* orthorhombic barium titanate, P = 9 GPa: GW (G0W0 from LDA) computed band gap 3.56 eV [experimental value: BaTiO3 (tetragonal perovskite) at ambient pressure: band gap 3.2 eV (approximate value)]
* wurtzite lithium fluoride, (11-20) in-plane biaxial strain of -1%: DFT (PBEsol) wavenumber of the lowest-lying optical phonon at the Brillouin zone centre (negative if imaginary) 146.5 cm-1, mean electronic dielectric constant ε∞ 1.908 [experimental value: unstrained LiF (cubic, Fm-3m): electronic permittivity 1.9]
* orthorhombic IrTbSi2 (Immm, orthorhombic), -1% axial strain in the [100] direction: PET-OMat-S (machine-learned potential) E(ε) − E(0) 0.968 meV/atom, uniaxial stress σ (positive in tension) -1.692 GPa
* orthorhombic CsO (cesium peroxide) (Immm, orthorhombic): DFT-LDA wavenumber of the lowest-lying optical phonon at the Brillouin zone centre (negative if imaginary) 77.73 cm-1
* monoclinic Zn3P2O8 (C2/c, monoclinic), -1.2% axial strain in the [001] direction: DFT (PBE) cell volume per atom 13.7 A^3/atom [experimental value: unstrained Zn3P2O8 (C2/c): volume 12.80 Å³/atom (diffraction)]
* β-lithium aluminide (Fd-3m, cubic), (111) in-plane biaxial strain of -1%: r2SCAN meta-GGA N(E) within ~0.2 eV of EF 0.132 states/eV per atom, E(ε) − E(0) 1.368 meV/atom, mean in-plane stress σ∥ (positive = tensile) -1.412 GPa
* tetragonal KNbO3 (potassium niobate) (P4mm, tetragonal): r²SCAN+D3(BJ) cell volume per atom 12.8 A^3/atom [experimental value: volume 12.98 Å³/atom (diffraction)]
* monoclinic Rb2GeSe3 (C2/m, monoclinic), -2.4% axial strain in the [001] direction: PBE0@PBE computed direct band gap 3.252 eV
* tetragonal Sn2ZrSr3O9 (P4/mmm, tetragonal): DFT (PBEsol) cell volume per atom 13.7 A^3/atom
* ilmenite-type manganese titanate, [1-100]–[11-20] shear strain: +1.12%: DFT (PBE) (remark: doubtful) hole effective mass (harmonic mean over directions) 2.839 m0
* triclinic V4FeCuO12 (P-1, triclinic): CHGNet 0.3.0 (machine-learned potential) (remark: without LO-TO splitting) top zone-centre optical mode 881 cm-1
* Ga2LuAlO6 (R3): RPBE (remark: doubtful: it includes the strain energy of another functional's geometry) E_f -2.26 eV atom⁻¹
* trigonal B3AlIn2N6 (P31m, trigonal): r2SCAN meta-GGA cell volume per atom 9.7 A^3/atom
* hexagonal GaAlBaO3Cl2 (P-62c, hexagonal): DFT (PBEsol) electron band mass 0.36 m0
* zinc-blende cadmium telluride (F-43m, cubic), (001) in-plane biaxial strain of +0.75%: DFT (PBEsol) cell volume per atom 34.4 A^3/atom [experimental value: unstrained CdTe (F-43m): volume 34.01 Å³/atom (diffraction)]
* Sb2WO6 (Aea2): rSCAN (remark: doubtful: it relaxed to a cell whose proportions differ from the given one's by over 8%) electron band mass 1.48 m0
* trigonal selenium (P3221, trigonal), P = 1.5 GPa: DFT-LDA computed band gap 0.18 eV [experimental value: Se (P3121) at ambient pressure: band gap 1.81 eV]
* orthorhombic Ta3HfO8 (Pmmm, orthorhombic): r2SCAN meta-GGA N(E) within ~0.4 eV of EF 0.356 states/eV per atom
* trigonal Na4PNCl2 (P3m1, trigonal): DFT (PBE) cell parameter a 4.068 Å, lattice constant c 11.97 Å, calculated density 2.011 g/cm3, mean nearest-neighbour distance 2.491 Å
* hexagonal ordered YIn0.5Ga0.5O3 (P-6m2, hexagonal): r2SCAN meta-GGA hole effective mass (harmonic mean over directions) 1.234 m0
* SnGe (R3m), +1.6% biaxial strain in the (0001) plane, other dimensions held: MACE-MPA-0 (machine-learned potential) E(ε) − E(0) 4.259 meV/atom, mean in-plane stress σ∥ (positive = tensile) 1.383 GPa
* ZB gallium arsenide, +0.8% axial strain in the [110] direction: r²SCAN0 computed band gap 1.83 eV [experimental value: unstrained GaAs (F-43m): band gap 1.4 eV (300 K)]
* In3GaAl2N6 (Cm), +1.2% biaxial strain in the (001) plane: DFT (PBEsol) electron band mass 0.13 m0
* rhombohedral ordered Mg0.5Zn0.5O (R3m, rhombohedral): DFT (PBE) elastic stiffness coefficient c33 215.7 GPa, elastic stiffness coefficient c44 41.34 GPa
* ThTiB4 (Cmmm), on the lattice of ThVB4: r2SCAN meta-GGA (remark: without LO-TO splitting) top zone-centre optical mode 882 cm-1
* tetragonal ordered Hf0.75Zr0.25O2 (I-42m, tetragonal), (100) in-plane biaxial strain of +3%: DFT (PBEsol) E(ε) − E(0) 22.61 meV/atom, mean in-plane stress σ∥ (positive = tensile) 9.617 GPa
* SnZnSSe (R3m): MACE-MPA-0 (machine-learned potential) (remark: doubtful: it relaxed to a cell whose proportions differ from the given one's by over 8%) elastic stiffness coefficient c44 0.38 GPa, Poisson's ratio from the Hill-averaged bulk and shear moduli 0.351
* zinc-blende AlAs (F-43m), -1% biaxial strain in the (111) plane: GW (G0W0 from PBE) computed direct band gap 2.807 eV [experimental value: unstrained AlAs (zincblende, F-43m): smallest direct gap 3.03 eV (300 K, excitonic gap, photoluminescence)]
* rhombohedral SnGePb3 (R3m, rhombohedral): DFT (PBEsol) E_f 0.26 eV atom⁻¹
* tetragonal GaFeMo (I4mm, tetragonal), +2.4% axial strain in the [001] direction: AM05 (remark: doubtful) computed band gap 0.00 eV
* gamma-gallium selenide, (0001) in-plane biaxial strain of +0.8%: PBE+D3(BJ) cell volume per atom 24.8 A^3/atom [experimental value: unstrained GaSe (P63/mmc): volume 24.13 Å³/atom (diffraction)]
* rhombohedral NiRuSi4 (R-3m, rhombohedral): MACE-MPA-0 (machine-learned potential) elastic stiffness coefficient c44 21.36 GPa, Poisson's ratio from the Hill-averaged bulk and shear moduli 0.443, longitudinal wave speed cL in a polycrystal 5.830 km s⁻¹, transverse wave speed cT in a polycrystalline solid 1.861 km s⁻¹, Debye temperature from elastic constants 259.5 K